compound; space group; case; theory; remark; result; measured
Y₄Ga₃Sn; Pmm2; -; PBEsol; -; formation energy -0.74 eV atom⁻¹; -
Ta₅Cr₂; R-3m; -; rSCAN; -; near-Fermi-level density of states (DOS, window half-width ≈ 0.2 eV) 1.016 states/eV per atom; -
Au₂CdSiSe₄; I-42m; -; SevenNet-0 (machine-learned potential); -; volume 26.3 Å³/atom; -
SrPbMgH₆; P3m1; +3.6% shear, axes [0001] and [1-100]; SCAN0; -; "calculated direct band gap 3.865 eV; median energy of optical transitions 6.214 eV"; -
MgZn₂S₂Se; I4mm; -; PET-OMAD-S (machine-learned potential); -; "elastic constant C44 22.28 GPa; isotropic Poisson ratio (VRH) 0.300; polycrystalline longitudinal elastic wave velocity vl 4.768 km s⁻¹; vt (polycrystal) 2.547 km s⁻¹; Debye temperature from elastic constants 321.0 K"; -
HfNi₇; P-6m2; -; HSE06; doubtful: the cell isn't fully relaxed; volume 12.2 Å³/atom; -
Hg₂Mg₃Te₅; R3m; -; PET-MAD-S 1.6 (machine-learned potential); -; volume 34.5 Å³/atom; -
TaCoSi; R-3m; -; HISS+SOC; -; volume 14.8 Å³/atom; -
D03 Fe₃Ge; -; -; r²SCAN; -; "near-Fermi-level density of states (DOS, window half-width ≈ 0.2 eV) 0.790 states/eV per atom; average electron speed at the Fermi level 3.561 10⁵ m/s; spin polarization around the Fermi energy -51.62 %; highest spin moment of any atom 2.659 μ_B"; Fe3Ge (Pm-3m): ordered moment = 2.2 μB (for Fe, magnetization and Mossbauer spectroscopy)
CoNi₂Sn₃; P-3m1; -; r²SCAN+rVV10; -; formation energy 0.14 eV atom⁻¹; -
Ag2MgSiSeTe3; Cm; -; r²SCAN; -; Debye temperature from elastic constants 182.3 K; -
LiTaO₂; P6₃/mmc; -; SevenNet-0+D3(BJ) (machine-learned potential); -; softest optical mode frequency at q = 0 (negative if unstable) 41.20 cm^-1; -
Sn₆P₃Se₄S₂; C2/m; -; r²SCAN+D3(BJ); -; near-Fermi-level density of states (DOS, window half-width ≈ 0.4 eV) 0.210 states/eV per atom; -
ScMnIr; Imma; -; PET-OMat-S (machine-learned potential); doubtful: it relaxed to a cell whose proportions differ from the given one's by over 8%; bulk modulus B 148 GPa; -
zinc metasilicate ilmenite; -; -; HSE06; -; calculated VBM–CBM gap 5.89 eV; -
CuIn2BiSe2; I-4m2; -; MACE-MPA-0 (machine-learned potential); -; bulk modulus B 45 GPa; -
Fe6Co; R-3m; at 1.5 GPa; r²SCAN; -; magnetic moment 2.45 μB per atom; -
Cs₄IrS₄; C2/m; uniaxial strain ∥ [100]: +3%, transverse dimensions constant; HSE06; not the ground state; "highest spin moment of any atom 1.478 μ_B; E_strain 2.835 meV/atom; uniaxial stress σ (positive in tension) 0.795 GPa"; -
ScAlCl₆; -; free-standing 2D crystal, strained +3% along both in-plane axes; HSE06; -; calculated direct band gap 5.301 eV; -
CoNi₅Al; I4mm; -; r²SCAN; -; "near-Fermi-level density of states (DOS, window half-width ≈ 0.2 eV) 0.956 states/eV per atom; spin polarization around the Fermi energy -65.24 %; highest spin moment of any atom 1.975 μ_B"; -
Sc5P4S; I4/mmm; -; r²SCAN; -; formation energy -1.84 eV atom⁻¹; -
Sr₃Zn₂Sn₂; Immm; -; OFR2; -; near-Fermi-level density of states (DOS, window half-width ≈ 0.2 eV) 0.431 states/eV per atom; -
Hf₂Rh₄NiPd; Cmmm; -; PET-OMat-S (machine-learned potential); -; volume 15.1 Å³/atom; -
MnPd₂In; I4/mmm; -; LDA; -; element-resolved orbital moment for the most magnetic element 0.030 μ_B; -
NiIr₇; I4/mmm; -; HSE06; -; formation energy 0.08 eV atom⁻¹; -
YSc₂Si₄; Immm; -; HSE06; -; Debye temperature from elastic constants 530.0 K; -
VNbO4; P21/m; +4.5% shear strain between [001] and [100]; PBEsol; -; magnetic moment 0.33 μB per atom; -
Au₈Ag; I4/mmm; -; SevenNet-l3i5 (machine-learned potential); -; bulk modulus B 130 GPa; -
tantalum diarsenide; C2/m; under biaxial strain of +1% in the (001) plane; rSCAN; -; calculated VBM–CBM gap 0.00 eV; -
Cd₃BiCl₃; Pm; -; r²SCAN; doubtful: the cells may differ in a second way, such as a distortion that only some of them made, so their differences needn't come from the stated change; volume 32.6 Å³/atom; -
Sc₈AsP₅S₂; Immm; -; PBEsol; -; near-Fermi-level density of states (DOS, window half-width ≈ 0.4 eV) 0.244 states/eV per atom; -
HfSi₃C₄; Amm2; Imm2-ordered, unlike-pair fraction 42%; M06-HF; -; "photon energy at which the absorption coefficient reaches 10 μm⁻¹ 7.591 eV; power reflection coefficient at 589 nm 15.82 %; n at 589 nm 2.321; optical constant k at λ = 589 nm 0.000; n at 193 nm 2.732; optical constant k at λ = 193 nm 0.000"; -